DFT results

Compound  Symmetry  measured  Functional  Remark  Result
IrEuGe3  I4mm  -  B3LYP  -  site-resolved spin magnetic moment of Eu 6.89 Bohr magnetons
paraelectric SbSI  Pnma  volume = 29.73 Å³/atom (diffraction)  B3LYP  it relaxed far from the starting structure  mean atomic volume 42 Å³/atom
sillenite-type Bi12GeO20  -  -  vdW-DF-cx  -  E_form -1.4 eV atom⁻¹
cubic SiP2O7  Pa-3  -  DFT (PBE)  -  E_form -2.2 eV atom⁻¹